When intermetallic Au$_2$CuIn$_3$Sn$_6$ [P3m1] (+1.6% biaxial strain in the (0001) plane) is calculated with DFT (PBEsol) (remark: doubtful), the strain energy E$_s$ is 2.945 meV/atom.
We ran PET-MAD-S 1.6 (machine-learned potential) on LaAu2Si2 [I4/mmm] (-0.5% biaxial strain in the (001) plane) and found that its atomic volume is 19 Å³/atom. Experimentally, unstrained LaAu2Si2 (I4/mmm) has a volume of 19.15 Å³/atom (diffraction).
We ran rSCAN on yttrium scandium nitride (YScN$_2$) [P4/mmm] (+1.6% uniaxial strain along [110]) (remark: without LO-TO splitting) and found that its highest-frequency Γ mode without LO–TO splitting is 535 cm⁻¹.
When OP$_2$Si$_2$ [Cmc2$_1$] is calculated with SevenNet-0+D3(BJ) (machine-learned potential) (remark: without LO-TO splitting), the highest-frequency Γ mode without LO–TO splitting is 705 cm⁻¹.
We ran rVV10 on intermetallic Li$_2$AgIn [Fm$\bar{3}$m] (remark: without LO-TO splitting) and found that its highest-frequency Γ mode without LO–TO splitting is 329 cm⁻¹.
When GeHfO$_8$Si$_2$ [Pm] is calculated with r²SCAN+rVV10, the atomic volume is 13 Å³/atom.
We ran DFT (r2SCAN) on Si2GeSn [P-4m2] (-1% uniaxial strain along [001]) and found that its atomic volume is 24 Å³/atom.
We ran DFT (PBE) on Br$_4$CMg$_4$ [I4/mmm] (remark: doubtful) and found that its harmonic average of the effective mass of holes over crystal directions is 0.385 m₀.
When a sheet of GeSb2Te4 is calculated with r²SCAN+rVV10, the heat of formation is -0.1 eV atom⁻¹.
When thortveitite-type manganese pyrophosphate (-1% biaxial strain in the (100) plane) is calculated with SevenNet-0 (machine-learned potential), the atomic volume is 12 Å³/atom. Measurements on unstrained Mn2P2O7 (C2/m) find a volume of 11.45 Å³/atom (diffraction).
When platinum nickel silicide (Pt$_2$NiSi$_6$) [P$\bar{3}$m1] is calculated with LAK, the electronic DOS in a window of about ±0.2 eV centered on the Fermi energy is 0.277 states/eV per atom.
When intermetallic TaRuRhCo [Pmmm] is calculated with PET-OMat-S (machine-learned potential), the B$_0$ is 245 GPa.
When lithium antimonide (LiSb$_2$) [P2$_1$/m] (on the lattice of MgSb2) is calculated with PBE+D3 (remark: doubtful), the electronic DOS in a window of about ±0.2 eV centered on the Fermi energy is 0.359 states/eV per atom.
We ran DFT (PBEsol) on lead zirconium tin oxide (Pb$_3$ZrSn$_2$O$_9$) [Pmm2] and found that its computed VBM–CBM gap is 1.8 eV.
When a 2D sheet of tin mercury selenide (SnHgSe$_2$) is calculated with SevenNet-l3i5 (machine-learned potential), the heat of formation is -0.2 eV atom⁻¹.
We ran DFT (PBE) on monoclinic AlGaO$_3$ [C2/m] (-3% biaxial strain in the (001) plane) and found that its computed VBM–CBM gap is 3.7 eV. As measured, AlGaO3 (alloy, R-3c) has a band gap of 6.45 eV (film, XPS energy-loss onset).